How well do first-principles methods describe Na2TeO4 (Pbcn)?

### Density
| source | value | notes |
|---|---|---|
| measured | 4.28 g/cm³ | orthorhombic, measured density |
| r²SCAN | 4.34 g/cm³ | calculated |
| r2SCAN+rVV10 | 4.4 g/cm³ | calculated |
| revTPSS | 4.22 g/cm³ | calculated |
| HSE | 4.32 g/cm³ | calculated |

### Volume
| source | value | notes |
|---|---|---|
| measured | 13.22 Å³/atom | diffraction |
| HSE | 13.05 Å³/atom | calculated |
| r²SCAN | 12.98 Å³/atom | calculated |
| r2SCAN+rVV10 | 12.79 Å³/atom | calculated |
| revTPSS | 13.34 Å³/atom | calculated |
| the RPA on the volume (on PBEsol's orbitals) | 13.05 Å³/atom | calculated |